First-principles data

Crystal & Symmetry & Functional & Volume [Å³ per atom] & measured \\
\hline
mercury difluoride & Fm$\bar{3}$m, cubic & r2SCAN0 & 14 & volume = 14.17 Å³/atom (diffraction) \\